Calculated properties

compound; symmetry; case; method; remark; result; experimental value
monoclinic intermetallic Cr2Mn; C2/m; +1.5% biaxial strain in the (010) plane; PBEsol; -; "density of states within about 0.2 eV of the Fermi level 1.279 states/eV per atom; energy relative to the unstrained cell 8.140 meV/atom; mean in-plane stress, positive in tension 7.708 GPa"; -
rhombohedral C2 Mo2 N3 Ti3; R3m; at 5 GPa; r2SCAN; -; "lattice constant a 3.001 Å; lattice constant c 37.48 Å; density 6.845 g/cm³; mean distance to the nearest neighbour 2.120 Å; mean distance from the Ti site to its 6 nearest neighbours 2.117 Å"; -
orthorhombic Cl6 N1 S2 Sb1; Immm; at 6 GPa; r²SCAN+D3(BJ); -; volume 21 Å³/atom; Cl6 N1 S2 Sb1 (Immm) at ambient pressure: volume = 26.22 Å³/atom (diffraction)
Co3Ni2Si5; P4/mmm; -; mBEEF; doubtful: it includes the strain energy of another functional's geometry; energy of formation -0.4 eV/atom; -
orthorhombic C4 Ge2 Si1 Sn1; Aem2; -; HSE06; -; calculated band gap 2.1 eV; -
tetragonal intermetallic WPd7; I4/mmm; at 4.5 GPa; EAM (force field); -; volume 15 Å³/atom; -
TiMoPtSi3; Amm2; -; PBEsol; -; energy of formation -0.5 eV/atom; -
AlSb; R-3m; at 2 GPa; PBEsol; -; calculated band gap 0.0 eV; AlSb (sphalerite, F-43m) at ambient pressure: band gap = 1.58 eV (300 K, indirect)
cubic C6 Cs2 N6 Na1 Ru1; Fm-3m; -; SevenNet-0 (machine-learned potential); -; volume 23 Å³/atom; -
trigonal C1 N1 Nb2 Zr2; P3m1; -; PET-OMAD-S (machine-learned potential); -; energy of formation -0.9 eV/atom; -
Na4UO5; I4/m; +2.25% uniaxial strain along [001]; LAK; -; calculated band gap 2.5 eV; -
LuZrNO2; I212121; at 8 GPa; DD-r²SCANH; -; calculated smallest direct gap 4.425 eV; -
orthorhombic F (fluorine); Fmmm; at 4 GPa; rev-vdW-DF2; -; volume 11 Å³/atom; -
Np; P4/nmm; +3% biaxial strain in the (001) plane, other dimensions held; CHGNet 0.3.0 (machine-learned potential); doubtful: it relaxed to a cell whose proportions differ from the given one's by over 8%; "energy relative to the unstrained cell 44.14 meV/atom; mean in-plane stress, positive in tension 9.639 GPa"; -
cubic chromium germanide Cr3Ge; Fm-3m; +1% biaxial strain in the (111) plane; HSE06; -; net moment 0.5 μB/atom; -
monoclinic intermetallic RuNi2Cu3; Pm; +1% biaxial strain in the (010) plane; HSEsol; -; density of states within about 0.2 eV of the Fermi level 0.494 states/eV per atom; -
tetragonal EuSe2 (europium diselenide); P4/nmm; -; PBEsol+SOC; -; "density of states within about 0.2 eV of the Fermi level 1.760 states/eV per atom; largest spin moment on one atom 6.281 μB; largest orbital moment on one atom, in size 0.633 μB"; -
FeB-type titanium monosilicide; -; +4.5% shear strain between [010] and [001]; r2SCAN; -; calculated band gap 0.0 eV; unstrained TiSi (Pnma): band gap = 0 eV (metallic, no gap)
rhombohedral sodium cadmium fluoride NaCdF3; R3c; -2% uniaxial strain along [11-20]; SevenNet-l3i5 (machine-learned potential); -; volume 15 Å³/atom; -
monoclinic intermetallic Sr2Ir2Al7Cd; P2/m; -; PBEsol; -; elastic Debye temperature 325.1 K; -
CuPt-ordered In2AsSb; R3m; at 2 GPa; rMS-RPBEl; -; volume 31 Å³/atom; -
rhombohedral intermetallic ZrVFe3Co; R3m; -; PET-OMat-S (machine-learned potential); -; "shear modulus (Hill average) 57.91 GPa; Young's modulus (Hill average) 153.3 GPa; elastic constant C11 225.7 GPa; elastic constant C12 84.02 GPa; elastic constant C13 111.4 GPa; elastic constant C33 249.6 GPa"; -
monoclinic intermetallic Nb3VAu2; Pm; -; r²SCAN+rVV10; -; density of states within about 0.4 eV of the Fermi level 0.669 states/eV per atom; -
trigonal Li2HfF6 (lithium hexafluorohafnate); P-31m; at 3 GPa; r2SCAN; -; static permittivity 8; -
monoclinic intermetallic PtPd5; C2/m; -; MACE-MPA-0 (machine-learned potential); -; bulk modulus 163 GPa; -
GaBN2; R3m; -; LDA; -; "mean electronic relative permittivity 5.394; long-wavelength refractive index (mean over directions) 2.322; birefringence (extraordinary less ordinary index) 0.058"; -
trigonal C5 Si4 W1; P3m1; -; HSE06; -; calculated band gap 0.0 eV; -
tetragonal Cd2 Se1 Te3 Zn2; P-4m2; -; PBEsol+D3(BJ); -; volume 28 Å³/atom; -
tetragonal intermetallic V5WRu4; P4/mmm; -; PBEsol; -; volume 13 Å³/atom; -
orthorhombic C1 N3 Ti5 W3; Imm2; at 4 GPa; SevenNet-l3i5 (machine-learned potential); -; volume 12 Å³/atom; -
tetragonal cobalt platinum nickel silicide CoPtNi2Si4; I4mm; +1.2% biaxial strain in the (001) plane; r2SCAN; -; strain normal to the (001) plane -1.245 %; -
Pt2NiZn; I4/mmm; spins alternating (110) planes; r2SCAN; -; "density 15.63 g/cm³; mean distance to the nearest neighbour 2.645 Å"; -